At the WC level, CrCo2Al [Fm-3m] shows a N(E) within ~0.2 eV of E_F of 0.956 states/eV per atom, a Fermi-surface average of v_F of 1.279 10⁵ m/s, a spin polarization near the Fermi level of 99.24 % and a maximum site-projected spin moment of 1.493 μB.
At the optB88-vdW level, a sheet of 2H-SnS2 [P-3m1] (1 layer) shows an ionization potential (IP) of 7.28 eV. Experimentally, SnS2 (P-3m1) has an ionisation energy of 6.44 eV (single crystal, 300 K, slight surface contamination, possible band bending, XPS).
At the PBE+D3 level, the (010) surface of In2GaSb3 [Imm2] (6.8 Å film) shows an ionization potential (IP) of 4.43 eV.
According to PET-MAD-S 1.6 (machine-learned potential), a neutral silicon monovacancy (next to 2 Cd, 5 Os and 5 Si) in osmium cadmium silicide (Os4Cd3Si3) [C2/m] (30-atom supercell, referenced to the pure elements) has an E_f of 2.99 eV.
According to PET-MAD-S 1.6 (machine-learned potential), bcc tantalum has a V/N of 18.1 Å³/atom. When Ta (Im-3m) is measured, the volume is 18.06 Å³/atom (diffraction).
According to DFT (PBE), the (11-20) surface of hexagonal diamond Si [P63/mmc] (11.5 Å film, hydrogen-capped) has an ionization potential (IP) of 4.65 eV.
According to HSE06@PBE, a 2D sheet of lead tin oxide (PbSn3O4) [P4mm] (layer count 3) (remark: doubtful) has an ionization potential (IP) of 3.66 eV.
According to DFT (PBE), a 2D sheet of arsenic selenide (As2Se3) has a calculated widest DOS gap near the Fermi level E_F of 0.676 eV and a calculated energy gap between occupied and unoccupied states of 0.676 eV.